Computed values

BaFe3O4 (space group No. 65) | r2SCAN meta-GGA | average DOS within approximately ±0.2 eV of the Fermi level: 0.380 states/eV per atom | DOS spin polarization near E_F: -26.36 % | largest on-site spin moment: 3.279 μB
C18H12N4 (space group P-1), at 1.5 GPa | HSE06+D3(BJ) | theoretical bandgap: 2.0 eV
MoIrCo3Ni3 (space group No. 115) | r2SCAN meta-GGA (remark: doubtful) | lowest zone-center optical phonon frequency (negative if imaginary): 127.8 cm⁻¹
Mn3Sn (space group No. 225) | WC (remark: not the ground state; doubtful) | average DOS within approximately ±0.2 eV of the Fermi level: 0.786 states/eV per atom | mean magnitude of the group velocity on the Fermi surface: 1.659 10⁵ m/s | DOS spin polarization near E_F: 95.46 % | largest on-site spin moment: 3.045 μB; vs observed: Mn3Sn (P63/mmc): ordered moment = 2.54 μB (single crystal, for Mn, single-crystal neutron diffraction at 300 K)
Lu3ScSb4 (space group No. 221), uniaxial strain ε = +1.5% along [111] | r2SCAN meta-GGA | a: 6.039 Å | ρ_calc: 7.969 g/cm3 | mean nearest-neighbour distance: 3.020 Å | minimum first-shell distance around Sc: 3.020 Å | first-shell Sc bond distance (max.): 3.020 Å | ⟨ε_⊥⟩: -0.568 %
Ti3V3Ir2 (space group No. 155) | MACE-MPA-0 (machine-learned potential) | Hill shear modulus: 63.47 GPa | Young's modulus E in the Hill approximation: 169.6 GPa | elastic stiffness coefficient c11: 255.3 GPa | elastic stiffness coefficient c12: 127.5 GPa | elastic stiffness coefficient c13: 130.9 GPa | elastic stiffness coefficient c33: 261.5 GPa
FeRuZn6 (space group Cmcm), +2.25% shear strain between [010] and [001] | DFT (PBEsol) | theoretical bandgap: 0.0 eV
CsNpAgS3 (space group No. 63), +2.4% biaxial strain parallel to (001) | r2SCAN meta-GGA | largest on-site spin moment: 3.181 μB
β-BiFeO3 (space group Pnma), at 2 GPa | r2SCAN meta-GGA (remark: not the ground state) | magnetic moment per atom: 1.0 μ_B/atom; vs observed: BiFeO3 (perovskite): saturation moment per atom = 0.01 μB (in a saturating field, 5 K, weak ferromagnetism of canted antiferromagnet, epitaxial film, SQUID magnetometry)
CaAuGe2 (space group No. 63), at the lattice parameters of SrAuGe2 | r2SCAN meta-GGA | average DOS within approximately ±0.2 eV of the Fermi level: 0.351 states/eV per atom
SnSi8C (space group No. 160), uniaxial strain ε = -0.8% along [11-20] | r2SCAN meta-GGA | a: 3.785 Å | c lattice constant: 47.05 Å | ρ_calc: 3.050 g/cm3 | mean nearest-neighbour distance: 2.248 Å | minimum first-shell distance around Sn: 2.480 Å | first-shell Sn bond distance (max.): 2.581 Å
Sr2Ir4InGe3 (space group P-4m2), on the lattice of Ca2Ir4InGe3 | HSEsol | average DOS within approximately ±0.2 eV of the Fermi level: 0.342 states/eV per atom